cubic AlP, (110) surface plane, 7.7 Å thin film by HSE06 hybrid DFT → valence band maximum below the vacuum level 6.32 eV
SnO (space group Pmn21), sheet, 4 layers by DFT-LDA → valence band maximum below the vacuum level 5.15 eV [experimental value: SnO (P4/nmm): ionisation energy = 4.65 eV (film, p-type, measured in air, photoelectron spectroscopy in air)]
KO₃Br (space group R3m), (11-20) surface plane, 6.0 Å thin film by PBE+D3(BJ) → valence band maximum below the vacuum level 6.78 eV
GaP, (110) surface plane, 11.6 Å thin film by HSE06@PBE → valence band maximum below the vacuum level 5.75 eV [experimental value: ionisation energy = 6.01 eV ((110) face)]
WTiO₅ (space group Pmn2₁), (100) surface plane, 5.7 Å thin film by HSE03 → valence band maximum below the vacuum level 8.00 eV
AlInPSb (space group R3m), (11-20) surface plane, 8.5 Å thin film by r2SCAN meta-GGA → valence band maximum below the vacuum level 5.31 eV
B1 CaTe, (110) surface plane, 8.9 Å thin film by DFT-LDA → valence band maximum below the vacuum level 4.56 eV
YScN2 (space group P4/nmm), (100) surface, 10.1 Å film by DFT (PBE) → valence band maximum below the vacuum level 3.01 eV